revPBE predicts that a sheet of InAl5Te3Se3 (+4% biaxial strain in its plane) (remark: doubtful) has an E_vac − E_CBM of 3.93 eV.

GGA-PBE predicts that RuAl2 [I4/mmm] (-1% uniaxial strain along [100]) (remark: without LO-TO splitting) has an ω_max(Γ) of 440 1/cm.

vdW-DF-cx predicts that ordered NiSe0.5S0.5 [P-6m2] (+2% uniaxial strain along [1-100]) has a N(E) within ~0.2 eV of EF of 0.653 states/eV per atom and an average Fermi velocity of 3.592 10⁵ m/s.

GGA-PBE predicts that ordered Sn1.5Ge0.5SiN4 [C2] (-0.8% uniaxial strain along [010]) has a unit-cell parameter a of 9.896 Å, a lattice parameter b of 7.141 Å, a c of 6.863 Å, a crystallographic density Dx of 5.591 g/cm^3, a mean nearest-neighbour distance of 1.822 Å and a min. Ge–1NN distance of 1.905 Å.

Measurements on InN (F-43m) find a highest zone-centre phonon of 457 cm⁻¹ (film, Raman scattering). BLYP gives InN [F-43m] (remark: without LO-TO splitting) an ω_max(Γ) of 407 1/cm.

LDA gives hexagonal Y2O2S [P-3m1] (-1% biaxial strain in the (11-20) plane) an electron effective mass of 0.67 m0.

Experiment gives NbLiO3 (R-3c) a = 5.138, c = 13.499 Å (diffraction). Experiment gives NbLiO3 (R3c) a density of 4.64 g/cm³ (298 K). GGA-PBEsol gives paraelectric NbLiO3 [R-3c] a crystallographic density Dx of 4.641 g/cm^3, a mean nearest-neighbour distance of 1.970 Å, a unit-cell parameter a of 5.182 Å, a c of 13.65 Å and a mean bond length between the Nb site and its 6 nearest neighbours of 1.980 Å.

GGA-PBE predicts that ordered Sn0.25Si0.75C [Amm2] (+1.5% uniaxial strain along [001]) has an average volume per atom of 11.9 Å3/atom.

PET-OMat-S (machine-learned potential) gives K2CdZnAs2 [P-6m2] an average volume per atom of 29.6 Å3/atom.

GGA-PBEsol predicts that Sn8AuSb [C222] (-0.75% biaxial strain in the (001) plane) has an average volume per atom of 27.1 Å3/atom.

GGA-PBEsol gives Al2NiTa [I-4m2] a unit-cell parameter a of 3.773 Å, a c of 8.068 Å, a crystallographic density Dx of 8.489 g/cm^3 and a mean nearest-neighbour distance of 2.668 Å.

PBEsol0 gives Sr2GeMnO6 [P-3m1] (at 4.5 GPa) (remark: not the ground state) a calculated band gap Eg of 4.63 eV.

PET-OMat-S (machine-learned potential) gives Ni3RuSi2 [P-3m1] (remark: without LO-TO splitting) an ω_max(Γ) of 381 1/cm.

GGA-PBEsol predicts that LiCuAl2 [Fm-3m] (on the lattice of LiPdAl2) has a mean nearest-neighbour distance of 2.619 Å and a mean bond length between the Cu site and its 8 nearest neighbours of 2.619 Å.

PET-OMat-S (machine-learned potential) gives Al3Ga2NAs4 [I-4m2] an elastic constant C44 of 55.99 GPa.

r²SCAN predicts that Zn3Mg3SSe5 [Cm] (+1.5% biaxial strain in the (001) plane) has a longest Zn–neighbour distance in the first coordination sphere of 2.532 Å and an out-of-plane strain ε⊥ for the (001) orientation of -1.025 %.

GGA-PBEsol predicts that GaLaTe2H2 [Pmm2] has an average volume per atom of 20.4 Å3/atom.

Experiment gives AlSb (F-43m) a bulk modulus of 59.3 GPa (single crystal, 300 K). r²SCAN gives AlSb [F-43m] an incompressibility of 56 GPa.

HSE06+D3(BJ) predicts that a sheet of CdGeCl6 has a calculated lowest direct band-gap energy E_dir of 3.953 eV.

LDA predicts that ScBN2 [P-6m2] has an average volume per atom of 14.3 Å3/atom.

Experiment gives LiAl (Fd-3m) a band gap of 0 eV (NaTl type, metallic, no gap). TPSS predicts that β-LiAl [Fd-3m] has a calculated band gap Eg of 0.00 eV.

GGA-PBEsol predicts that PdCd3 [Pm-3m] has a N(E) within ~0.2 eV of EF of 0.304 states/eV per atom and an average Fermi velocity of 11.99 10⁵ m/s.

Experiment gives CaSiO3 (Pm-3m) a bulk modulus of 236 GPa (cubic perovskite, 300 K, isothermal, compression). MACE-MPA-0 (machine-learned potential) predicts that davemaoite (CaSiO3) [Pm-3m] has an incompressibility of 225 GPa.

GGA-PBEsol gives MgGe2O5 [P-1] a calculated band gap Eg of 2.63 eV.

GGA-PBEsol gives Ti2ZrBa3O9 [Amm2] (remark: doubtful) a harmonic mean of the directional hole effective masses of 1.351 m0.

In experiments on unstrained Sb2Se3 (Pnma), the band gap is 1.2 eV (300 K). HSE06@PBE predicts that Sb2Se3 [Pnma] (+2% uniaxial strain along [010]) has a calculated band gap Eg of 1.15 eV.

r²SCAN gives Pb5SiC2 [P3m1] an average volume per atom of 23.4 Å3/atom.

r²SCAN predicts that V2In4O7 [P-3m1] has an average volume per atom of 17.4 Å3/atom.

GGA-PBEsol predicts that GaIn2P2As [Imm2] has an average volume per atom of 24.4 Å3/atom.

LDA predicts that β-tridymite SiO2 [P63/mmc] (remark: doubtful) has a harmonic mean of the directional hole effective masses of 1.449 m0.

GGA-PBE predicts that CrPAs [C2/m] has a N(E) within ~0.2 eV of EF of 0.311 states/eV per atom.

GGA-PBE gives GaAlNP [Pmm2] a unit-cell parameter a of 3.510 Å, a lattice parameter b of 3.573 Å, a c of 4.948 Å, a crystallographic density Dx of 3.792 g/cm^3, a mean nearest-neighbour distance of 2.084 Å and a min. P–1NN distance of 2.291 Å.